Cd2HgS2Te in Cm, at 3 GPa / B3LYP / calculated smallest valence-to-conduction band gap at the same k-point 1.284 eV
AlH3 in R-3c / r2SCAN meta-GGA / calculated smallest valence-to-conduction band gap at the same k-point 3.149 eV; vs measured: optical gap = 3.72 eV (powder, UV-vis diffuse reflectance absorption edge)
Mg2Pb3Se3S2 in Imm2, -1.5% uniaxial strain along [100] / HSE06 hybrid DFT / calculated smallest valence-to-conduction band gap at the same k-point 1.351 eV / ΔE vs. the undeformed cell 1.436 meV per atom / stress along the uniaxial loading direction (positive for tension) -1.210 GPa
C16H16N2S4 in P-1 / DD-RSH-CAM / calculated smallest valence-to-conduction band gap at the same k-point 4.365 eV